First-principles data

* rhombohedral ordered Sn$_{0.8}$Ge$_{0.2}$Te [R$\bar{3}$m, #166], (11$\bar{2}$0) slab, slab thickness = 6.6 Å: DFT-PBEsol (remark: doubtful: the cells may differ in a second way, such as a distortion that only some of them made, so their differences needn't come from the stated change) electron affinity 4.3 eV
* triclinic AuCoF$_6$ [P$\bar{1}$, #2], 2D form, thickness of 2 layers: r²SCAN+rVV10 mean distance to the nearest neighbour 1.867 Å, height between the outermost atoms 7.162 Å, mean spacing of the layers 4.021 Å
* orthorhombic Ge$_2$ScY [Pmc2$_1$, #26], neutral Ge vacancy (VGe) (next to 2 Ge, 4 Sc and 3 Y), 32 atoms/cell: DFT-PBEsol density of states within about 0.4 eV of the Fermi level 0.579 states/eV per atom
* orthorhombic CaHgP$_2$Sr [Cmc2$_1$, #36]: MACE-MPA-0 (machine-learned potential) volume 25 Å³/atom
* cubic FeGaIrTi [F$\bar{4}$3m, #216]: MACE-MPA-0 (machine-learned potential) (remark: without LO-TO splitting) highest zone-center phonon 225 cm-1
* Hf3In4 [P4/mbm], Sc substituting for Hf (10-fold site), 1 in 12: TM density of states within about 0.4 eV of the Fermi level 0.664 states/eV per atom
* monoclinic Pt$_2$SSnTe$_5$ [Cm, #8]: rVV10 density of states within about 0.4 eV of the Fermi level 0.396 states/eV per atom
* cubic PtS$_2$ [Fd$\bar{3}$m, #227], neutral Pt vacancy (VPt), 24-site supercell, μ_S at the S-rich limit: hybrid DFT (HSE06) (remark: doubtful: the cell, or its vacuum, may be too small for this result) formation energy 3.1 eV
* orthorhombic GeLa$_5$Sn$_2$ [Pbam, #55], (0 1 0) slab, slab thickness = 12.7 Å: DFT (r2SCAN) mean distance to the nearest neighbour 3.112 Å, distance between the film's outermost nuclei 11.39 Å, shortest distance between two atoms 2.993 Å
* rhombohedral Co$_4$Pd [R$\bar{3}$m, #166], (10$\bar{1}$1) slab, slab thickness = 4.4 Å: DFT-PBEsol surface energy 2.5 J/m2
* hexagonal AuCuZr [P$\bar{6}$m2, #187]: DFT (LDA) (remark: doubtful: it includes the strain energy of another functional's geometry) formation energy -0.4 eV/atom
* rhombohedral AsF$_6$K [R$\bar{3}$m, #166]: r²SCAN+D3(BJ)-ATM volume 14 Å³/atom [observed: volume 14.11 Å³/atom (diffraction)]
* tetragonal AuMnZn$_2$ [I$\bar{4}$m2, #119], (1 0 0) slab, slab thickness = 6.0 Å: HSE12s magnetic moment 1.2 μB/atom
* tetragonal AgBHg$_2$Se$_4$ [I$\bar{4}$, #82], (1 0 0) slab, slab thickness = 14.4 Å: HSE12 electron affinity 5.0 eV
* tetragonal ClLi [P4$_2$/mnm, #136], (1 1 0) slab, slab thickness = 11.6 Å: DFT-PBEsol calculated smallest direct gap 4.099 eV [observed: bulk ClLi (Fm-3m): band gap 9.33 eV]
* monoclinic CSi [Cm, #8], (0 1 0) slab, slab thickness = 7.4 Å: DFT (LDA) density of states within about 0.2 eV of the Fermi level 0.361 states/eV per atom
* tetragonal Ni$_3$Si [I4/mmm, #139]: r²SCAN+rVV10 volume 10 Å³/atom
* rhombohedral Sb$_3$Sn [R$\bar{3}$m, #166], (0001) slab, slab thickness = 11.0 Å: DFT-PBEsol work function 4.5 eV
* Sn2SSe3 [Cm], sheet, 1 layer: HSE06+D3 cleavage energy 0.2 J/m2
* scheelite-type LuVO4 [I41/a], (101) surface, 13.5 Å film: hybrid DFT (HSE06) surface energy 0.9 J/m2
* monoclinic BiInSb$_2$Se$_6$ [Cm, #8]: MACE-MPA-0+D3(BJ) (machine-learned potential) shear modulus (Hill average) 16.06 GPa, Young's modulus (Hill average) 42.04 GPa, Poisson's ratio (Hill average) 0.309
* TiS3 [P21/m], Rh substituting for S (site 2 of 3), 1 in 24: mBEEF net spin moment of the cell 1 μB, largest spin moment on one atom 0.746 μB
* Cu$_2$Mg$_3$Rh, (110) thin film, thickness ≈ 9 Å, Ag substituted for the outermost Mg: HSEsol calculated band gap 0.0 eV
* monoclinic Al$_3$Zn [C2/m, #12], In on the Zn site (InZn), 1/9 substitution: DFT-PBEsol density of states within about 0.4 eV of the Fermi level 0.376 states/eV per atom
* Ca3TaNb3N8 [R-3m]: hybrid DFT (HSE06) density of states within about 0.4 eV of the Fermi level 0.201 states/eV per atom
* FeAl2 [Fd-3m]: AM05+SOC density of states within about 0.4 eV of the Fermi level 0.667 states/eV per atom
* 3R-NbSe$_2$, Cl on the Se site (ClSe) (site 1 of 2), 1/32 substitution: HSE06+D3(BJ) (remark: doubtful: the cells may differ in a second way, such as a distortion that only some of them made, so their differences needn't come from the stated change) substitution energy -1.3 eV
* Cd3Zn2S4Te [C2], Ag substituting for Cd (site 1 of 3), 1 in 9: BEEF-vdW (remark: doubtful: the moment doesn't fit the electron count, so bands are partly filled on this k-mesh) net spin moment of the cell 0.501 μB, largest spin moment on one atom 0.096 μB
* rhombohedral Mo$_7$Nb [R$\bar{3}$m, #166]: DFT (r2SCAN) lattice constant a 8.952 Å, lattice constant c 10.98 Å
* La2ScTe2S2 [I4/mmm], (100) surface, 11.9 Å film: DFT (r2SCAN) surface energy 0.5 J/m2
* rhombohedral ordered InP$_{0.75}$Sb$_{0.25}$ [R3m, #160]: PET-OMat-S (machine-learned potential) lowest optical phonon at the zone centre (negative if imaginary) 18.87 cm⁻¹
* Y6MnAs2 [P-62m], (10-10) face, 6.7-Å-thick slab: hybrid DFT (HSE06) (remark: doubtful: it includes the strain energy of another functional's geometry) surface energy 0.8 J/m2